First-principles data

Within HSE, Na4ZnAs2 in R-3m is found to have a computed minimum direct energy gap of 1.367 eV.
Cr1 Mo3 Nb2 in R3̄m was studied in r²SCAN, where its theoretical density equals 8.940 g/cm3, its avg. NN distance rNN equals 2.697 Å, its lattice parameter along the a axis equals 5.229 Å, its lattice constant c equals 12.37 Å, its mean interatomic distance between chromium and its 6 nearest neighbouring atoms equals 2.555 Å and its mean interatomic distance between molybdenum and its 6 nearest neighbouring atoms equals 2.595 Å.
Al4 N3 P1 in Pm (ε_biax = +3% in the (001) plane, all other strains zero) was studied in r²SCAN (remark: without LO-TO splitting), where its highest optical phonon frequency at Γ equals 685 1/cm.
Within GGA-PBEsol, CsRb3Na4Se2Te2 in I4mm is found to have a mean electronic dielectric constant ε∞ of 4.239, a directionally averaged long-wavelength refractive index of 2.059 and a birefringence (ne − no) of -0.012.
Sr2SBr2 in R-3m was studied in HSE06+D3, where its computed E_gap equals 4.7 eV.
Hg2 S5 Se1 Zn4 in R3m ((0001) in-plane biaxial strain of +2%) was studied in HSE, where its atomic volume equals 23 Å3/atom.
Within rigid-ion Morse (force field), rhombohedral BaTiO₃ (+2.25% uniaxial strain parallel to [112̄0]) (remark: doubtful) is found to have an E_strain of 4.419 meV per atom and an applied uniaxial stress (σ > 0 for tension) of 4.819 GPa.
Within rSCAN, MgBeGe2P4 in I-4 (-3.6% biaxial strain in the (001) plane) is found to have an atomic volume of 19 Å3/atom.
chalcopyrite MgSnAs2 in I-42d was studied in HISS+SOC, where its atomic volume equals 27 Å3/atom.
Al4 Fe5 Si1 in P4/mmm ((110) in-plane biaxial strain of +3%) was studied in GGA-PBEsol, where its lattice parameter along the a axis equals 2.831 Å, its lattice constant c equals 14.60 Å, its theoretical density equals 5.901 g/cm3, its avg. NN distance rNN equals 2.424 Å, its distance from iron to the closest atom in its first coordination shell equals 2.354 Å and its longest Fe–neighbour distance in the first coordination sphere equals 3.007 Å.
As measured, Mo1 P2 (orthorhombic Cmc21) at ambient pressure has a band gap of 0 eV (metallic, no gap). Mo1 P2 in C2/m (P = 9 GPa) was studied in r²SCAN, where its computed E_gap equals 0.0 eV.
Cl1 Cs4 I4 Tl1 in I4 (+1.6% strain along the [100] axis, no transverse cell relaxation) was studied in DD-RSH-CAM, where its computed E_gap equals 6.2 eV.
CaYAsS in R3m was studied in HSE (remark: doubtful: it includes the strain energy of another functional's geometry), where its formation energy per atom equals -2.0 eV per atom.
Within r²SCAN, Ba4As2HBr in R-3m (+3% biaxial strain in the (0001) plane) is found to have a lattice parameter along the a axis of 4.900 Å, a lattice constant c of 40.95 Å, a theoretical density of 4.564 g/cm3, an avg. NN distance rNN of 3.260 Å, a distance from bromine to the closest atom in its first coordination shell of 3.562 Å and a longest Br–neighbour distance in the first coordination sphere of 3.562 Å.
Be1 Cu2 S1 Se3 Sn1 in P1 was studied in GGA-PBEsol, where its computed E_gap equals 0.2 eV.
BaPdH6 in R-3m was studied in HSE, where its formation energy per atom equals -0.3 eV per atom.
Ga2Si2O7 in Fd-3m was studied in MACE-MPA-0 (machine-learned potential) (remark: without LO-TO splitting), where its highest optical phonon frequency at Γ equals 900 1/cm.
Co3 Fe1 Mg2 Sc6 in I4mm was studied in GGA-PBEsol, where its bulk modulus K equals 78 GPa.
Within LDA, C1 Ge3 Pb2 in Cm is found to have a density of states N(E) averaged over approximately EF ± 0.2 eV of 0.147 states/eV per atom.
Within PET-OMAD-S (machine-learned potential), Al2 La1 Si2 in P3̄m1 is found to have a formation energy per atom of -0.4 eV per atom.
Al3 As2 In1 P2 in R3m ((0001) in-plane biaxial strain of -1%) was studied in GGA-PBEsol, where its E_strain equals 2.301 meV per atom and its avg. in-plane stress (+ = tension) equals -1.636 GPa.
Within rVV10, HfSSe in P3m1 is found to have a formation energy per atom of -1.3 eV per atom.
Pb3 S2 Te1 in P3̄m1 was studied in r²SCAN, where its formation energy per atom equals -0.6 eV per atom.
Within r²SCAN, LaRuCoAs2 in I-4m2 is found to have a phonon-limited basal-plane resistivity at room temperature of 47.95 micro-ohm cm, a c-axis electron-phonon resistivity at room temperature of 28.34 micro-ohm cm, an electron-phonon mass enhancement parameter λ of 0.428 and an electron mean free path at room temperature of 5.063 nm.
Within r²SCAN, rocksaline MgMoN₂ (+1.6% strain along the [112̄0] axis, no transverse cell relaxation) is found to have a computed E_gap of 0.7 eV.
Ge1 O1 in P6₃mc was studied in rVV10 (remark: without LO-TO splitting), where its highest optical phonon frequency at Γ equals 575 1/cm.
Nb5 Pt2 Ta3 in Amm2 was studied in HISS, where its atomic volume equals 17 Å3/atom.
B2 C1 Te1 in I4̄2d was studied in HSE, where its formation energy per atom equals 0.5 eV per atom.
As1 F3 O4 Sn3 in R3 was studied in vdW-DF2, where its formation energy per atom equals -1.9 eV per atom.
Ga1 Ni1 Ta1 in F4̄3m ((001) in-plane biaxial strain of -2%) was studied in optB88-vdW, where its min. optical phonon freq. at Γ (imag. as negative) equals 184.8 1/cm.
Cu2Al3 in P-3m1 (+2% uniaxial strain along [11-20]) was studied in r²SCAN, where its min. optical phonon freq. at Γ (imag. as negative) equals 116.7 1/cm.
Within GGA-PBEsol, Ga2 In1 Sb3 in I4̄m2 (P = 3 GPa) (remark: doubtful: the gap is so narrow that the bands may be crossed or inverted) is found to have a computed E_gap of 0.1 eV.